Zn<sub>2</sub>Pt<sub>2</sub>GeO<sub>8</sub> (C2/m), temperature: 300
functional: r2SCAN
r2SCAN BTE lattice thermal conductivity along c at room temperature: 17.46 W/m·K

Tl<sub>2</sub>AlTi(AsO<sub>4</sub>)<sub>3</sub> (P2<sub>1</sub>3), temperature: 300
functional: r2SCAN
r2SCAN BTE lattice thermal conductivity along c at room temperature: 1.18 W/m·K

Rb2CdZn4As4 (Cmcm), temperature: 300
functional: r2SCAN
r2SCAN BTE lattice thermal conductivity along c at room temperature: 1.47 W/m·K

Ca<sub>2</sub>TeSe (R-3m), temperature: 300, grain: 20
functional: r2SCAN+rVV10
r2SCAN BTE lattice thermal conductivity along c at room temperature: 7.18 W/m·K

CdZnSb<sub>4</sub> (cadmium zinc antimonide) (P4<sub>1</sub>), temperature: 300
functional: r2SCAN+rVV10
r2SCAN BTE lattice thermal conductivity along c at room temperature: 3.14 W/m·K

LaTa3O6 (P6322), temperature: 300
functional: r2SCAN
r2SCAN BTE lattice thermal conductivity along c at room temperature: 7.98 W/m·K

Zn<sub>4</sub>Be<sub>3</sub>Si<sub>3</sub>O<sub>13</sub> (P-43n), temperature: 300
functional: r2SCAN
r2SCAN BTE lattice thermal conductivity along c at room temperature: 18.77 W/m·K
κ<sub>lat</sub>/α<sub>linear</sub> (r2SCAN, 300 K): 4.91 MW/m

AuAsTe (C2/c), temperature: 300
functional: r2SCAN+rVV10
r2SCAN BTE lattice thermal conductivity along c at room temperature: 4.61 W/m·K

ScAlO<sub>3</sub> (scandium aluminum oxide) (P6<sub>3</sub>cm), temperature: 300
functional: r2SCAN
r2SCAN BTE lattice thermal conductivity along c at room temperature: 17.99 W/m·K

CdP2 (I4122), temperature: 300
functional: r2SCAN+rVV10
r2SCAN BTE lattice thermal conductivity along c at room temperature: 7.52 W/m·K
observed: CdP2 (P43212): thermal conductivity = 15 W/(m K) (single crystal, 300 K)

Ti2Nb3Co4CuGe4Si (I-4m2), temperature: 300
functional: r2SCAN
r2SCAN BTE lattice thermal conductivity along c at room temperature: 11.87 W/m·K

AuAlO<sub>2</sub> (gold aluminum oxide) (R-3m), temperature: 300
functional: r2SCAN
r2SCAN BTE lattice thermal conductivity along c at room temperature: 35.19 W/m·K